DFT results

crystal, symmetry, case, method, remark, result, experiment
WReS4, P-6m2, external pressure of 6 GPa, DFT (PBEsol), -, density of states within about 0.2 eV of the Fermi level 0.550 states/eV per atom, -
BaAlBO3F2, P-62c, "+1.5% [0001] uniaxial strain, lateral dimensions fixed", DFT (PBEsol), -, "energy relative to the unstrained cell -0.035 meV/atom; uniaxial stress, positive in tension 1.407 GPa", -
diamond cubic Sn, -, "+3% [111] uniaxial strain, lateral dimensions fixed", DFT (r2SCAN), -, density of states within about 0.2 eV of the Fermi level 0.044 states/eV per atom, -
ScSbTe3, Immm, external pressure of 4 GPa, DFT (LDA), -, density of states within about 0.2 eV of the Fermi level 0.504 states/eV per atom, -
hexagonal close-packed Mo, -, external pressure of 6 GPa, DFT (LDA), -, volume 15 Å³ per atom, Mo (Im-3m) at ambient pressure: volume 15.57 Å³/atom (diffraction)
ordered Hg0.5Zn0.5Br2, -, free-standing 2D crystal, HSEsol, -, electron affinity 4.5 eV, -
WMoB4, R-3m, -, PET-OMAD-S (machine-learned potential), -, volume 9 Å³ per atom, -
Rb4HgNi3F12, R-3m, -, PBE+U, -, largest spin moment on one atom 1.830 μB, -
CuPt-ordered InGaAs2, R3m, -2% biaxial strain in the (0001) plane, DFT (PBE), -, "energy relative to the unstrained cell 8.003 meV/atom; mean in-plane stress, positive in tension -2.475 GPa", -
BeZnO2, P3m1, "(0001) biaxial strain, ε = -1.5%", DFT (PBE), -, "energy relative to the unstrained cell 3.705 meV/atom; mean in-plane stress, positive in tension -4.136 GPa", -
LuPb2AsO6, P4/mmm, -, DFT (r2SCAN), -, volume 14 Å³ per atom, -
AlGe2TaO6, Fm-3m, -, r2SCAN+rVV10, -, electron effective mass 0.29 electron masses, -
ordered Na0.5Li0.5S, P6_3/mmc, "(0001) biaxial strain, ε = +3%", WC, -, "hole mass (harmonic mean over directions) 0.766 m_e; energy relative to the unstrained cell 7.452 meV/atom; mean in-plane stress, positive in tension 1.958 GPa", -
chalcopyrite MgSiN2, -, -, HSE06@PBE, -, calculated band gap 4.8 eV, MgSiN2 (Pna21): band gap 5.6 eV (X-ray emission and absorption)
Au6InSn, P4/mmm, -, MACE-MPA-0 (machine-learned potential), -, volume 19 Å³ per atom, -
Pb2ZrTiO6, Amm2, +2% uniaxial strain along [100], DFT (LDA), doubtful, electron effective mass 0.45 electron masses, -
AlB2N3, P-6m2, -, r2SCAN+D3(BJ), -, volume 11 Å³ per atom, -
Ge4SSeTe2, Pm, -, DFT (PBE), doubtful: it includes the strain energy of another functional's geometry, formation energy -0.1 eV per atom, -
hexagonal Co2Ge, P6_3/mmc, external pressure of 20 GPa, DFT (LDA), -, density of states within about 0.2 eV of the Fermi level 0.967 states/eV per atom, -
ordered W0.5Mo0.5Ge0.5Si1.5, Amm2, "-2.25% [010] uniaxial strain, lateral dimensions fixed", DFT (PBE), -, "energy relative to the unstrained cell 10.15 meV/atom; uniaxial stress, positive in tension -10.60 GPa", -
Nb2Mo5, Fmmm, uniaxial [100] strain of +2%, DFT (PBEsol), -, lattice constant a 3.226 Å; lattice constant b 4.479 Å; lattice constant c 31.06 Å; density 9.849 g/cm³; mean distance to the nearest neighbour 2.712 Å; shortest distance from Mo to its first shell of neighbours 2.687 Å, -
ZrSiC2, P6_3mc, -, MACE-MPA-0 (machine-learned potential), -, elastic constant C44 23.24 GPa, -
ordered Zr0.5Ti4.5Ge3, Amm2, "(010) biaxial strain, ε = +0.8%", DFT (PBEsol), -, longest distance from Zr to its first shell of neighbours 3.222 Å; strain normal to the (010) plane -0.507 %, -
Al3B3N4Sb2, P3m1, -, rev-vdW-DF2, -, volume 15 Å³ per atom, -
CoNiCu2, P4mm, -, MS2, -, density of states within about 0.2 eV of the Fermi level 0.574 states/eV per atom; mean Fermi velocity 4.127 10⁵ m/s; spin polarisation near the Fermi level -45.31 %; largest spin moment on one atom 1.749 μB, -
ordered KTa0.5Nb0.5O3, R3m, "(0001) biaxial strain, ε = +4.5%", DFT (PBE), -, calculated band gap 2.7 eV, unstrained KTa0.5Nb0.5O3 (alloy): band gap 3.6 eV
Cu2CdSnO4, P-31m, -, DFT (r2SCAN), -, density of states within about 0.4 eV of the Fermi level 0.137 states/eV per atom; energy relative to the P-3m1 order -259.9 meV/atom, -
SnGe, R-3m, -, AM05+SOC, doubtful: it includes the strain energy of another functional's geometry, formation energy 0.1 eV per atom, -
Mg3NiSi2O8, Pmc2_1, -, SevenNet-l3i5 (machine-learned potential), -, lowest optical phonon at the zone centre (negative if imaginary) 95.47 cm⁻¹, -
TaMo, Cmmm, -, DFT (r2SCAN), -, density of states within about 0.4 eV of the Fermi level 0.746 states/eV per atom, -
Co3Ni3Cd2N2, Pmmm, -, AM05, -, magnetic moment 0.3 μB per atom, -
CrN, I4/mmm, -3% biaxial strain in the (001) plane, DFT (PBEsol), doubtful, energy relative to the unstrained cell 37.16 meV/atom, -